Simulation summary

Calculations on carlinite (Tl2S) with RPBE yield a volume per atom of 48.0 Å³/atom. As measured, it has a volume of 28.91 Å³/atom (diffraction).

With vdW-DF2, we obtain for Ni2MnGa (space group Fm-3m) a volume per atom of 13.2 Å³/atom.

Calculations on Heusler Rh2MnGe (space group Fm-3m) with DFT-HSE06 yield a volume per atom of 13.8 Å³/atom.

With vdW-DF2, we obtain for filled skutterudite LaOs4Sb12 a volume per atom of 27.3 Å³/atom.

Calculations on AuCu3-type UAl3 with HSE06+D3 yield a volume per atom of 18.7 Å³/atom. In experiments on UAl3 (Pm-3m), the volume is 19.23 Å³/atom (diffraction).

Calculations on cubic W (space group Im-3m) with DFT-PBE yield a volume per atom of 16.1 Å³/atom. In the lab, it shows a volume of 15.85 Å³/atom (298 K, diffraction).

Calculations on Cs3Bi2Br9 perovskite with HSE06+D3 yield a volume per atom of 37.3 Å³/atom. Experimentally, Cs3Bi2Br9 (P-3m1) has a volume of 38.79 Å³/atom (diffraction).

With PBE+D3, we obtain for monoclinic NbS2Cl2 (space group C2/m) a volume per atom of 21.3 Å³/atom. When it is measured, the volume is 21.75 Å³/atom (diffraction).

With PBE+D3, we obtain for monoclinic GdCd4O(BO3)3 (space group Cm) a volume per atom of 12.2 Å³/atom. Experiment gives GdCd4O(BO3)3 (Cm) a volume of 12.04 Å³/atom (293 K, diffraction).

With HSE06+D3, we obtain for monoclinic Cs2SnP2Se6 (space group P2_1/c) a volume per atom of 31.4 Å³/atom. As measured, it has a volume of 32.97 Å³/atom (293 K, diffraction).

Calculations on CrB-type NiB with BEEF-vdW yield a volume per atom of 8.2 Å³/atom. As measured, it has a volume of 8.02 Å³/atom (diffraction).

With vdW-DF3-opt2, we obtain for 3R-CuCrO2 a volume per atom of 10.7 Å³/atom. Experiment gives CuCrO2 (R-3m) a volume of 10.91 Å³/atom (diffraction).